* AlGaO3 (space group R-3c, rhombohedral): DFT (r2SCAN) computed energy gap 3.52 eV [measured: AlGaO3 (alloy, R-3c): band gap = 6.45 eV (film, XPS energy-loss onset)]
* ordered AlP0.5As0.5 (space group Pmn21, orthorhombic), (001)-plane biaxial strain: +1.6%: hybrid DFT (HSE06) computed smallest direct gap 2.298 eV
* LiSbTe2 (space group P-3m1, trigonal), -1% [0001] uniaxial strain: DFT (PBEsol) ⟨ε_⊥⟩ 0.235 %
* CaRb2H4 (space group I4/mmm, tetragonal): DFT (r2SCAN) electron effective mass 0.78 m0
* NbTa2C3 (space group C2/m, monoclinic): PET-OMat-S (machine-learned potential) Hill-averaged shear modulus G_H 174.1 GPa, Young's modulus (Voigt–Reuss–Hill average) 439.0 GPa
* Sn2Hf4SiGeO16 (space group P-4m2, tetragonal), uniaxial ε_[110] = +1.6%, ε_⊥ = 0: DFT (r2SCAN) uniaxial normal stress (compression negative) 4.208 GPa
* rhombohedral NbKO3 (space group R3m, rhombohedral), (0001)-plane biaxial strain: +1%: SCAN mean atomic volume 13.2 A^3/atom [measured: unstrained NbKO3 (P4mm): volume = 12.98 Å³/atom (diffraction)]
* NiAs-type NiS: DFT (PBEsol) resistivity–mean free path product in the basal plane 14.19 10⁻¹⁶ Ω m², ρ_0 × λ (∥ c) 6.925 10⁻¹⁶ Ω m²
* ordered Sc0.6In0.4N (space group Immm, orthorhombic), under 5 GPa: DFT (LDA) distance from N to its farthest first-shell neighbor 2.283 angstrom, volumetric strain -2.220 %
* SnHfO4 (space group P21/m, monoclinic), (010)-plane biaxial strain: +0.5%: PET-OMat-S (machine-learned potential) mean atomic volume 12.0 A^3/atom
* BeMgO2 (space group P3m1, trigonal), uniaxial ε_[1-100] = +1.5%, ε_⊥ = 0: HSE06@PBE computed energy gap 6.19 eV
* InScGeSiO7 (space group P1, triclinic): RPBE computed energy gap 3.57 eV
* Ag4C2N3F3 (space group P-62m, hexagonal): vdW-DF2 (remark: doubtful: it relaxed to a cell whose proportions differ from the given one's by over 8%) computed energy gap 0.00 eV
* VPtGeSi (space group Pm, monoclinic), (001)-plane biaxial strain: +1.5%: PET-OMat-S (machine-learned potential) mean atomic volume 15.5 A^3/atom
* Ti2N2O (space group Cmc21, orthorhombic), (010)-plane biaxial strain: -1.5%: DFT (PBEsol) electron effective mass 0.86 m0
* Li7Pb2 (space group Cmmm): AM05 ΔE_f -0.29 eV atom⁻¹
* MgSiO3 (space group R3m, rhombohedral): DFT (LDA) mean atomic volume 10.1 A^3/atom [measured: MgSiO3 (Pbca): volume = 10.39 Å³/atom (diffraction)]
* BiTaSc2N4 (space group P-6m2, hexagonal), +3% [1-100] uniaxial strain: DFT (PBE) near-Fermi-level density of states (DOS, window half-width ≈ 0.2 eV) 0.255 states/eV per atom, strain energy per atom 9.836 meV atom⁻¹, uniaxial normal stress (compression negative) 8.557 GPa
* CoSc3B2C2 (space group Imm2, orthorhombic), (010) plane strained biaxially by +1%, remaining dimensions unchanged: DFT (PBEsol) near-Fermi-level density of states (DOS, window half-width ≈ 0.2 eV) 0.650 states/eV per atom, strain energy per atom 2.412 meV atom⁻¹, mean in-plane normal stress in the tension-positive convention 3.409 GPa
* Mg5Li3 (space group P3m1, trigonal): DFT (PBEsol) ΔE_f -0.02 eV atom⁻¹
* Rb3Ge3Br2ClI6 (space group Cm), +1.5% biaxial strain in the (001) plane: DFT (PBEsol) hole effective mass (harmonic mean over directions) 0.067 m0, strain energy per atom 1.054 meV atom⁻¹, mean in-plane normal stress in the tension-positive convention 0.316 GPa
* Co2Pd (space group Immm), -3% biaxial strain in the (001) plane: DFT (PBEsol) magnetization M 1.25 μB per atom
* Na6CS (space group Pmmm): DFT (PBEsol) distance from Na to its farthest first-shell neighbor 3.160 angstrom
* In5BN6 (space group P3m1, trigonal): PET-MAD-S 1.6 (machine-learned potential) lowest zone-center optical phonon frequency (negative if imaginary) -313.0 cm⁻¹